DFT results

crystal, symmetry, case, functional, average volume per atom [Å³ per atom], experiment
ZrO2, Pbcn, -, CHGNet 0.3.0 (machine-learned potential), 13.0, ZrO2 (P21/c): volume 11.70 Å³/atom (diffraction)
ordered Sn0.5Si0.5O2, I-4, -, r2SCAN, 17.8, -
Ga2InN3, P-3m1, -, PET-OMat-S+D3(BJ) (machine-learned potential), 10.6, -
ordered Ge0.4Si0.6, R-3m, +4.5% (11-20) biaxial strain, LDA, 21.9, -
AgAuS, Cmcm, +1.5% (001) biaxial strain, PBEsol, 20.0, -
Lu3CuS3Te2, P-62m, -, LDA, 33.9, -
W2ReO9, Cmmm, -, PET-OMAD-S (machine-learned potential), 14.9, -
Mn3Fe5, Im-3m, -, PET-OMat-S (machine-learned potential), 11.2, -
W3MoS2Se6, Pm, -, PET-MAD-S 1.6+D3(BJ) (machine-learned potential), 20.0, -
In3AlNSb3, Pmm2, -1% (001) biaxial strain, PET-OMat-S (machine-learned potential), 28.5, -
TiNbAlC, P-6m2, +1.6% biaxial strain in the (0001) plane, r2SCAN, 14.4, -
β-Li2TiO3, C2/c, +1% biaxial strain in the (100) plane, rigid-ion Morse (force field), 9.2, unstrained Li2TiO3 (C2/c): volume 8.86 Å³/atom (diffraction)
ZrSiC2, P63mc, -, PBEsol, 13.1, -
InLi3Se2, Cmme, -, PET-OMat-S (machine-learned potential), 31.3, -
MgZnSnO4, Imma, at 1.5 GPa, PET-OMAD-S (machine-learned potential), 11.6, -
GeSn4S2Te3, I4mm, at p = 1 GPa, PBEsol, 26.9, -
Sc4Se3S, Pm-3m, -, PET-OMat-S (machine-learned potential), 19.9, -
Pt6GeSi2, P-6, -1% [0001] uniaxial strain, PET-OMat-S (machine-learned potential), 15.1, -
ordered Ta0.5Nb0.5Al3, P4/mmm, -, PET-OMat-S (machine-learned potential), 16.0, -
kesterite Cu2ZnSnS4, -, +1% (001) biaxial strain, CHGNet 0.3.0 (machine-learned potential), 20.4, "unstrained Cu2ZnSnS4 (I-4): volume 20.02 Å³/atom (293 K, diffraction)"
AuC6, P6/mmm, at 9 GPa, PBE, 10.9, -
Li2AgBi, Fm-3m, -, PET-OMat-S (machine-learned potential), 19.2, Li2AgBi (F-43m): volume 19.10 Å³/atom (diffraction)
HfSn3O8, Cmmm, -, PBEsol+U, 12.3, -
CoNi3Si8, C2/m, -, MACE-MPA-0 (machine-learned potential), 13.3, -